{"formula": "ordered CdTe₀.₂₅S₀.₇₅", "sg": "P4̄3m", "xc": "HSE06", "calculated band gap [eV]": 1.44}
{"formula": "NaInClI", "sg": "P4/mmm", "xc": "MACE-MPA-0 (machine-learned potential)", "volume [Å³/atom]": 36.4}
{"formula": "Ti₄Fe₂O", "sg": "C2/m", "case": "under biaxial strain of +0.5% in the (001) plane", "xc": "PBE", "remark": "doubtful", "volume [Å³/atom]": 13.4, "expt.": "unstrained Ti4Fe2O (Fd-3m): volume 12.82 Å³/atom (diffraction)"}
{"formula": "Zr2CS2", "sg": "I4/mmm", "xc": "rVV10", "formation energy [eV/atom]": -0.93}
{"formula": "TeMoO6", "sg": "P4/mmm", "case": "at 5 GPa", "xc": "PBEsol", "remark": "doubtful", "density of states within about 0.2 eV of the Fermi level [states/eV per atom]": 0.077}
{"formula": "Sr₄Cd₄Pb₃Te₃", "sg": "Cm", "case": "under biaxial strain of -1.5% in the (001) plane", "xc": "PET-OMAD-S (machine-learned potential)", "volume [Å³/atom]": 31.3}
{"formula": "21R-SiC", "sg": "R3m", "xc": "mBJ", "calculated band gap [eV]": 2.80, "expt.": "band gap 2.86 eV (21R, exciton energy gap, at 4.2 or 6 K)"}
{"formula": "Na₃In", "sg": "I4/mmm", "case": "at 6 GPa", "xc": "LDA", "density of states within about 0.2 eV of the Fermi level [states/eV per atom]": 0.476, "mean Fermi velocity [10⁵ m/s]": 6.329}
{"formula": "gamma-Ge₃N₄", "xc": "PBEsol", "lattice constant a [Å]": 8.230, "density [g/cm³]": 6.528, "mean distance to the nearest neighbour [Å]": 1.924, "expt.": "a = 8.213 Å (γ, spinel), density 6.57 g/cm³ (γ, spinel)"}
{"formula": "Nb₂CrCo₉", "sg": "P6₃mc", "xc": "PBE", "largest spin moment on one atom [μB]": 2.610}
{"formula": "Co2GaAl", "sg": "P4/mmm", "case": "+2% uniaxial strain along [110]", "xc": "PBEsol", "density of states within about 0.2 eV of the Fermi level [states/eV per atom]": 0.531, "mean Fermi velocity [10⁵ m/s]": 2.543, "energy relative to the unstrained cell [meV/atom]": 3.818, "uniaxial stress, positive in tension [GPa]": 5.472}
{"formula": "FeNiP₂Br₂", "sg": "Pm", "xc": "r2SCAN", "density of states within about 0.2 eV of the Fermi level [states/eV per atom]": 0.510}
{"formula": "Fe2CoPt", "sg": "Cmcm", "case": "+3% shear strain between [010] and [100]", "xc": "PBEsol", "density of states within about 0.2 eV of the Fermi level [states/eV per atom]": 0.821, "spin polarisation near the Fermi level [%]": -52.34, "largest spin moment on one atom [μB]": 2.673, "energy relative to the unstrained cell [meV/atom]": 3.714, "shear stress [GPa]": 3.283}
{"formula": "I₂O₅", "sg": "P2₁/c", "case": "+3% (010) biaxial strain, out-of-plane dimension fixed", "xc": "SCAN", "calculated band gap [eV]": 3.05}
{"formula": "SrLi₃AuSb₂", "sg": "R3m", "xc": "PBEsol", "volume [Å³/atom]": 21.7}
{"formula": "NaPO₃", "sg": "R3m", "xc": "HSE06@PBE", "calculated smallest direct gap [eV]": 4.987}
{"formula": "Na4ZrCO6", "sg": "C2", "case": "+3% biaxial strain in the (010) plane, other dimensions held", "xc": "LDA", "mean electron effective mass [m_e]": 0.58}
{"formula": "MnCoNi₂", "sg": "F4̄3m", "xc": "PBE", "net magnetic moment [μB/atom]": 1.58}
{"formula": "ordered Sn₀.₅Ge₀.₅N", "sg": "P2₁/c", "xc": "PBE", "volume [Å³/atom]": 17.0}
{"formula": "Cs2Pb2ClBr5", "sg": "Fmm2", "case": "-1.6% biaxial strain in the (010) plane", "xc": "PBE0@PBE", "calculated band gap [eV]": 2.93}
{"formula": "AuCu3O8", "sg": "Amm2", "case": "at 2 GPa", "xc": "PBE+D3(BJ)", "volume [Å³/atom]": 10.5}
{"formula": "gamma-PtBi₂", "xc": "LDA", "volume [Å³/atom]": 24.8, "expt.": "PtBi2 (Pa-3): volume 25.08 Å³/atom (diffraction)"}
{"formula": "soda niter (NaNO₃)", "case": "under biaxial strain of -1.2% in the (0001) plane", "xc": "HSE06@PBE", "calculated band gap [eV]": 5.18}
{"formula": "Sr₂HfPbO₆", "sg": "Fm3̄m", "xc": "r2SCAN", "formation energy [eV/atom]": -2.72}
{"formula": "Ag₂S", "sg": "Pn3̄m", "xc": "WC", "remark": "without LO-TO splitting", "highest zone-center phonon frequency [cm-1]": 385}
{"formula": "Ca2TiGeN4", "sg": "I-4", "case": "-3% uniaxial strain along [100]", "xc": "PET-OMAD-S+D3(BJ) (machine-learned potential)", "volume [Å³/atom]": 12.7}
{"formula": "KTiOSe", "sg": "Pmm2", "case": "under biaxial strain of +1.5% in the (100) plane", "xc": "PBEsol", "longest distance from O to its first shell of neighbours [Å]": 1.914, "strain normal to the (100) plane [%]": -0.666}
{"formula": "Pb₂Si₆C₇Ge", "sg": "P3m1", "xc": "r2SCAN+rVV10", "density of states within about 0.4 eV of the Fermi level [states/eV per atom]": 0.124}
{"formula": "SrAl4", "sg": "I4/mmm", "xc": "LDA", "density of states within about 0.2 eV of the Fermi level [states/eV per atom]": 0.258}
{"formula": "Mg₂ZrGeO₆", "sg": "R3", "xc": "PBE", "shear modulus (Hill average) [GPa]": 74.85, "Young's modulus (Hill average) [GPa]": 192.3, "elastic constant C11 [GPa]": 277.6, "elastic constant C12 [GPa]": 127.3, "elastic constant C13 [GPa]": 79.10}
{"formula": "3R-WS₂", "sg": "R3m", "case": "under biaxial strain of -3.6% in the (0001) plane", "xc": "GFN1-xTB (tight binding)", "volume [Å³/atom]": 16.0, "expt.": "unstrained WS2 (R3m): volume 17.74 Å³/atom (diffraction)"}
{"formula": "AlN", "xc": "RPBE+D3", "volume [Å³/atom]": 10.5, "expt.": "volume 10.43 Å³/atom (diffraction)"}